Simulation summary

We ran r2SCAN on trigonal RbScMo₂O₈ [P-3m1] and found that its average volume per atom is 18.4 Å^3/atom.
When monoclinic CsLiF₂ [C2/c] is calculated with r2SCAN, the average volume per atom is 17.7 Å^3/atom. Experimentally, it has a volume of 17.88 Å³/atom (diffraction).